Computed values

1. D022-TiGa3 [I4/mmm], (100) surface, 7.6 Å film: GGA-PBEsol density of states within about 0.2 eV of the Fermi level 0.756 states/eV per atom
2. Fe₃Sn [P6₃/mmc]: GGA-PBEsol density of states within about 0.2 eV of the Fermi level 0.661 states/eV per atom, spin polarisation near the Fermi level -7.67 %, largest spin moment on one atom 2.210 μB [measured: ordered moment = 2.2 μB (for Fe, saturation magnetisation)]
3. ordered PtGe₀.₅Si₀.₅ [Pmn2₁], (010)-oriented surface, 11.6 Å thick: rSCAN density of states within about 0.2 eV of the Fermi level 0.277 states/eV per atom
4. RuPt [P6̄m2], (112̄0)-oriented surface, 9.6 Å thick: LDA (VWN) (remark: doubtful) density of states within about 0.2 eV of the Fermi level 1.541 states/eV per atom
5. Sc₂SeTe₂ [R3̄m], atomically thin sheet, 2 layers thick: PBE+D3(BJ) density of states within about 0.2 eV of the Fermi level 0.108 states/eV per atom
6. AgFeAs [P4/nmm], (001)-oriented surface, 12.0 Å thick: r²SCAN (remark: doubtful) density of states within about 0.2 eV of the Fermi level 0.443 states/eV per atom
7. CaMnCoP₂ [I4̄m2], (100)-oriented surface, 5.7 Å thick: rev-vdW-DF2 (remark: doubtful) density of states within about 0.2 eV of the Fermi level 0.863 states/eV per atom
8. TiGeSi [C2/c], (001)-oriented surface, 8.6 Å thick: GGA-PBEsol density of states within about 0.2 eV of the Fermi level 0.812 states/eV per atom
9. L10 NiFe [P4/mmm], (110)-oriented surface, 3.6 Å thick: GGA-PBE density of states within about 0.2 eV of the Fermi level 1.030 states/eV per atom, spin polarisation near the Fermi level -69.44 %, largest spin moment on one atom 2.905 μB
10. Ti₂VN₃ [I4/mmm], (001)-oriented surface, 12.5 Å thick: r2SCAN+rVV10 density of states within about 0.2 eV of the Fermi level 0.514 states/eV per atom
11. WMo2C3 [Cm]: r²SCAN density of states within about 0.2 eV of the Fermi level 0.182 states/eV per atom
12. CoNiGeSi [Pmc2₁], (010)-oriented surface, 11.8 Å thick: r²SCAN density of states within about 0.2 eV of the Fermi level 0.352 states/eV per atom
13. InAlNSb [P3m1]: GGA-PBEsol density of states within about 0.2 eV of the Fermi level 0.235 states/eV per atom
14. KFe₂S₃ [Cmcm], (110)-oriented surface, 20.0 Å thick: DFT-LDA (remark: doubtful) density of states within about 0.2 eV of the Fermi level 0.586 states/eV per atom
15. lanthanum tritelluride [Cmcm], atomically thin sheet, 2 layers thick: vdW-DF-C09 (remark: doubtful) density of states within about 0.2 eV of the Fermi level 0.277 states/eV per atom
16. ordered Mg₀.₅Hg₀.₅S [P4/mmm]: GGA-PBE density of states within about 0.2 eV of the Fermi level 0.220 states/eV per atom, mean Fermi velocity 5.277 10⁵ m/s
17. LaNi2P2 [I4/mmm], (100) surface, 7.9 Å film: r²SCAN density of states within about 0.2 eV of the Fermi level 0.693 states/eV per atom
18. PtPdSi₂ [Pmc2₁], (010)-oriented surface, 6.1 Å thick: GGA-PBEsol density of states within about 0.2 eV of the Fermi level 0.466 states/eV per atom
19. TiVC2 [P4/mmm], (110) surface, 8.4 Å film: DFT-LDA density of states within about 0.2 eV of the Fermi level 0.319 states/eV per atom
20. InBP₂ [R3m], (112̄0)-oriented surface, 5.5 Å thick: RPBE density of states within about 0.2 eV of the Fermi level 0.109 states/eV per atom
21. Li₉Al₄ [P1̄], (100)-oriented surface, 4.3 Å thick: GGA-PBE density of states within about 0.2 eV of the Fermi level 0.437 states/eV per atom
22. L10 NiCu [P4/mmm]: GGA-PBEsol (remark: doubtful) density of states within about 0.2 eV of the Fermi level 1.143 states/eV per atom
23. FeCo₄ [C2/m], (001)-oriented surface, 5.3 Å thick: GGA-PBEsol density of states within about 0.2 eV of the Fermi level 1.127 states/eV per atom, spin polarisation near the Fermi level -66.21 %, largest spin moment on one atom 2.427 μB
24. CoNi₂, slab model of the (0001) surface, ~12 Å thick ({111} of the parent cubic lattice): optB88-vdW density of states within about 0.2 eV of the Fermi level 1.277 states/eV per atom, spin polarisation near the Fermi level -75.23 %, largest spin moment on one atom 1.666 μB
25. AgAuSn [I4mm], (100)-oriented surface, 9.2 Å thick: GGA-PBEsol (remark: doubtful) density of states within about 0.2 eV of the Fermi level 0.338 states/eV per atom
26. CsCl-type SiRu [Pm-3m]: revPBE (remark: doubtful) density of states within about 0.2 eV of the Fermi level 0.125 states/eV per atom
27. NiCuAl₂ [P4/mmm]: GGA-PBEsol density of states within about 0.2 eV of the Fermi level 0.223 states/eV per atom, mean Fermi velocity 9.280 10⁵ m/s
28. fcc aluminum, (110)-oriented surface, 14.2 Å thick: GGA-PBE density of states within about 0.2 eV of the Fermi level 0.428 states/eV per atom
29. Ta₂NbN₃ [P6̄2c], (101̄0)-oriented surface, 13.6 Å thick: r²SCAN density of states within about 0.2 eV of the Fermi level 0.312 states/eV per atom
30. NiAs-type SnCu, (101̄0)-oriented surface, 7.1 Å thick: r²SCAN density of states within about 0.2 eV of the Fermi level 0.494 states/eV per atom
31. MnWSi2 [Amm2], (010) surface, 7.5 Å film: GGA-PBEsol (remark: doubtful) density of states within about 0.2 eV of the Fermi level 1.105 states/eV per atom
32. PbO-type iron telluride, atomically thin sheet, 3 layers thick: DFT-LDA density of states within about 0.2 eV of the Fermi level 0.801 states/eV per atom, spin polarisation near the Fermi level 8.33 %, largest spin moment on one atom 2.080 μB